crystal  space group  method  result  measured
KSbTe₂  No. 166  r2SCAN+rVV10  ε(0) 47.4  -
CaBi₂O₄  No. 139  r2SCAN meta-GGA  vertical energy spacing from the valence band edge to the next band below 0.27 eV; smallest vertical gap to the next band up among states near the conduction band edge 3.05 eV; minimum splitting between the top two valence bands near the VBM 0.22 eV  -
Cs₂CuInCl₆  No. 160  rev-vdW-DF2  theoretical band gap Eg 0.90 eV  -
alpha′-FeCo  -  r2SCAN meta-GGA  net magnetic moment μ 2.41 μB per atom  saturation moment per atom = 2.35 μB (CuZn type, 0 K, ordered state)
CuSiSe₂Br  No. 31  r2SCAN+D4  E_f -0.49 eV atom⁻¹  -
BaPbGa4O8  Imm2  HSE06 hybrid DFT  E_f -2.01 eV atom⁻¹  -
spinel cadmium aluminum oxide  -  HSE06 hybrid DFT  theoretical Eg (direct) 4.50 eV; ρ 5.22 g/cm^3; energy relative to competing phases 10 meV/atom  -
LuIrGe  No. 62  r2SCAN, from the optical spectrum  Drude plasma frequency 2.48 eV  -
LiRhInAl  No. 216  r2SCAN meta-GGA  theoretical band gap Eg 0.00 eV  -
SrPdC₃  No. 191  r2SCAN meta-GGA  ρ 5.09 g/cm^3; energy relative to competing phases -13 meV/atom; atomization energy per atom 6.02 eV atom⁻¹; total DOS at the Fermi energy 0.34 per eV per atom  -
Sr₂AlSbO₆  No. 87  r2SCAN meta-GGA  r2SCAN high-frequency relative permittivity 3.64  -
Si₂SeCl₂  No. 63  r2SCAN+D4  ρ 2.49 g/cm^3; energy relative to competing phases 81 meV/atom  -
gallium orthoniobate  No. 12  r2SCAN meta-GGA  theoretical Kane energy parameter of the lowest vertical band-to-band transition 0.00 eV  -
thallium monochloride  No. 63  optB86b-vdW  net magnetic moment μ 0.00 μB per atom  -
NaReO4  I-42m  r2SCAN meta-GGA  ρ 5.03 g/cm^3; energy relative to competing phases 49 meV/atom  NaReO4 (I41/a): density = 5.24 g/cm³
C15 LaNi2  Fd-3m  GGA-PBEsol  fully quasi-harmonic average linear thermal expansivity at room temperature using the PBEsol functional 15.6 ppm/K; PBEsol percentage of the other modes' thermal expansion cancelled at room temperature by phonons that stiffen on expansion 0.0 %  -
GeSiCl₄  No. 38  r2SCAN+rVV10  E_f -1.04 eV atom⁻¹  -
sodium yttrium chloride  No. 148  r2SCAN+rVV10  mean atomic volume 25.9 A^3/atom  Na3YCl6 (P21/c): volume = 25.23 Å³/atom (293 K, diffraction)
NaCaP  Pnma  r2SCAN+rVV10  E_f -0.98 eV atom⁻¹  -
AlSn₂TaO₆  No. 146  an optimally tuned hybrid (PBE-based, with a spin-orbit correction)  theoretical band gap indirectness (E_dir − Eg) from the optimally tuned hybrid 0.76 eV  -
1T-HfS2  P-3m1  r2SCAN+rVV10  effective hole mass mh* along the direction of largest mass 2.61 m_e; vertical energy spacing from the valence band edge to the next band below 0.37 eV; smallest vertical gap to the next band up among states near the conduction band edge 2.72 eV; minimum splitting between the top two valence bands near the VBM 0.09 eV  -
orthorhombic stannous sulfide  No. 62  rev-vdW-DF2  ρ 5.08 g/cm^3; energy relative to competing phases -123 meV/atom  density = 5.197 g/cm³ (herzenbergite, calculated from cell, X-ray)
LiPd₄H₃  No. 119  GGA-PBEsol  ρel-ph (T = 300 K, lowest-resistivity direction) 6.98 μΩ-cm; ratio of the largest to the smallest principal resistivity 2.35; electron-phonon resistivity at 77 K in the Ziman approximation 1.45 μΩ-cm; phonon-limited (1/ρ)(dρ/dT) at room temperature 0.413 % per K; Drude relaxation time at room temperature 18.1 fs; DFT-PBEsol intraband plasma frequency 5.59 eV  -
WO3N  I4mm  r2SCAN+D4  net magnetic moment μ 0.00 μB per atom  -